MgCdZn2Se4 (space group #6)
functional: PET-MAD-S 1.6+D3(BJ) (machine-learned potential)
atomic volume: 24.6 A^3/atom

2H-Ge, uniaxially strained by +1% along [11-20]
functional: DFT-PBE
atomic volume: 24.0 A^3/atom
expt.: unstrained Ge (Fd-3m): volume 22.63 Å³/atom (298 K, diffraction)

GeSi8C3 (space group #8), uniaxially strained by +2% along [001]
functional: DFT-PBE
atomic volume: 16.5 A^3/atom

Co2Si (space group I4/mmm)
functional: PET-OMat-S (machine-learned potential)
atomic volume: 10.7 A^3/atom
expt.: Co2Si (Pnma): volume 10.89 Å³/atom (diffraction)

wurtzite HgTe (space group P63mc), -0.75% biaxial strain in the (11-20) plane
functional: PET-MAD-S 1.6+D3(BJ) (machine-learned potential)
atomic volume: 34.7 A^3/atom
expt.: unstrained HgTe (F-43m): volume 33.70 Å³/atom (diffraction)

Y2ZnP2Br2 (space group #160)
functional: DFT-r2SCAN
atomic volume: 27.6 A^3/atom

SnGe (space group #186)
functional: PET-OMAD-S (machine-learned potential)
atomic volume: 28.5 A^3/atom

YNi2B2C (space group #139), -2% equibiaxial strain in (001)
functional: PET-OMat-S (machine-learned potential)
atomic volume: 10.6 A^3/atom

4H-Ag (space group #194), starting from the P63/mmc structure
functional: SCC-DFTB (tight binding)
atomic volume: 19.3 A^3/atom
expt.: volume 18.04 Å³/atom (diffraction)

BaSrTi2O6 (space group #6), uniaxially strained by -1.5% along [100]
functional: rigid-ion Morse (force field)
remark: doubtful
atomic volume: 12.4 A^3/atom

V (space group #229)
functional: EAM (force field)
atomic volume: 13.9 A^3/atom
expt.: volume 13.89 Å³/atom (diffraction)

α-LiAlO2 (space group #166)
functional: PET-OMat-S (machine-learned potential)
atomic volume: 8.3 A^3/atom
expt.: LiAlO2 (P41212): volume 10.43 Å³/atom (345 K, diffraction)

PtSeTe (space group P3m1), -2.4% uniaxial strain along [11-20]
functional: DFT-PBEsol
atomic volume: 21.7 A^3/atom

Pt4SiGe3 (space group Pm), -3.6% biaxial strain in the (001) plane
functional: DFT-PBE
atomic volume: 18.1 A^3/atom

CuMn2BiSe4 (space group #8)
functional: MACE-MPA-0+D3(BJ) (machine-learned potential)
atomic volume: 24.4 A^3/atom

anatase TiO2, starting from the C2/c structure
functional: GFN1-xTB (tight binding)
atomic volume: 10.2 A^3/atom
expt.: volume 11.35 Å³/atom (298 K, diffraction)

ilmenite ZnSnO3
functional: MACE-MPA-0 (machine-learned potential)
atomic volume: 11.9 A^3/atom

GeSiO4 (space group I41md), +1% uniaxial strain along [110]
functional: rigid-ion Morse (force field)
atomic volume: 8.9 A^3/atom

ErSi2 (space group #191), -3% equibiaxial strain in (0001)
functional: CHGNet 0.3.0 (machine-learned potential)
atomic volume: 18.4 A^3/atom

MgCuNiF6 (space group #163)
functional: PBE+U
atomic volume: 11.4 A^3/atom

B31 NiSi
functional: DFT-PBEsol
atomic volume: 11.8 A^3/atom
expt.: volume 12.09 Å³/atom (diffraction)

beta-GaS (space group #194), starting from the P63/mmc structure
functional: r²SCAN+D3(BJ)
atomic volume: 21.5 A^3/atom
expt.: volume 21.57 Å³/atom (diffraction)

PtPb4 (space group #68)
functional: EAM (force field)
remark: doubtful: it relaxed to a cell whose proportions differ from the given one's by over 8%
atomic volume: 29.2 A^3/atom
expt.: PtPb4 (P4/nbm): volume 26.55 Å³/atom (diffraction)

Ag7In3 (space group #156)
functional: PBE+D3(BJ)
atomic volume: 19.1 A^3/atom

ScBN2 (space group #156)
functional: DFT-r2SCAN
atomic volume: 9.9 A^3/atom

Sb4S3Te3 (space group #12)
functional: PBE+D3(BJ)
atomic volume: 28.2 A^3/atom

VTiCN (space group #160), uniaxially strained by +1% along [1-100]
functional: GFN1-xTB (tight binding)
atomic volume: 8.8 A^3/atom

In4Al2N3P3 (space group Cm)
functional: DFT-PBE
atomic volume: 18.8 A^3/atom

Hg2STe (space group #115), +0.5% equibiaxial strain in (001)
functional: DFT-r2SCAN
atomic volume: 30.7 A^3/atom

Ag2PdSn (space group #6), -1% equibiaxial strain in (001)
functional: SevenNet-l3i5 (machine-learned potential)
atomic volume: 18.2 A^3/atom

Al2NP (space group P3m1), at 5 GPa
functional: DFT-PBEsol
atomic volume: 14.4 A^3/atom

CsTiOSe (space group Pmm2)
functional: SevenNet-0 (machine-learned potential)
atomic volume: 27.6 A^3/atom